DFT results

compound; space group; case; method; remark; result; experiment
TiPdZnAl; F-43m; -; DFT (PBEsol); -; "density of electronic states g(E) within roughly 0.2 eV on either side of the Fermi level 0.521 states/eV per atom; Fermi velocity averaged over the Fermi surface 3.918 10⁵ m/s; polycrystalline shear modulus in the Voigt-Reuss-Hill approximation 40.47 GPa; E_Hill 111.2 GPa; second-order elastic constant C11 161.3 GPa; second-order elastic constant C12 138.8 GPa"; -
Ga3Ir2Mg3Rh; P-62m; -; HSE12s+SOC; -; density of electronic states g(E) within roughly 0.2 eV on either side of the Fermi level 0.303 states/eV per atom; -
Ba2Cd3MgSb4; C222; -; HSE06 hybrid DFT; -; calculated energy gap 0.15 eV; -
As2Ga4PSb; P-4m2; -; r2SCAN-L; -; volume 23.7 A^3/atom; -
scheelite LaNbO4; -; +3% strain along the [001] axis, no transverse cell relaxation; GW (G0W0 from HSE06); -; calculated Eg^dir 6.583 eV; unstrained LaNbO4 (monoclinic fergusonite, C2/c): band gap 4.35 eV (powder, UV-vis diffuse reflectance)
As3Ga3In2P2; Imm2; biaxially strained by +2% in the (001) plane, cell otherwise fixed; HSE06 hybrid DFT; -; "average nearest-neighbor distance ⟨dNN⟩ 2.495 angstrom; minimum first-shell coordination distance d_min of Ga 2.446 angstrom; maximum distance from Ga to its first-shell neighbors 2.508 angstrom"; -
N6NbZr5; P-6m2; -; HSE06 hybrid DFT; -; calculated energy gap 0.00 eV; -
Al2CsKPb2; P4mm; with the lattice vectors of CsKIn2Pb2; DFT (PBEsol); without LO-TO splitting; top zone-centre optical mode 225 cm-1; -
F6FeFr; R-3; -; DFT (PBEsol); doubtful; effective mass of electrons 5.16 m₀; -
BrCl3CsMgRb; I4mm; +3% (001) biaxial strain; DD-r2SCANH; -; calculated Eg^dir 7.819 eV; -
SrZrSi2O7; C2; -; r2SCAN+D3(BJ); without LO-TO splitting; top zone-centre optical mode 986 cm-1; -
Br2ClIn; C2; -; DFT-LDA; doubtful: it includes the strain energy of another functional's geometry; enthalpy of mixing ΔH_mix from the C2/m end members InCl3 and InBr3 1.828 meV per atom; -